DFT results

Calculations on HfTiZn2 in Fm-3m with hybrid DFT (HSE06) yield an average volume per atom of 17 Å³/atom.
With DFT-PBEsol, we obtain for InGaNAs in No. 160 (-1% (0001) biaxial strain) an average volume per atom of 19 Å³/atom.
Calculations on Mg2Al in No. 194 with PET-MAD-S 1.6 (machine-learned potential) yield an average volume per atom of 20 Å³/atom.
With HISS, we obtain for cubic calcium titanate an average volume per atom of 11 Å³/atom. Experimentally, CaTiO3 (Pnma) has a volume of 11.17 Å³/atom (diffraction).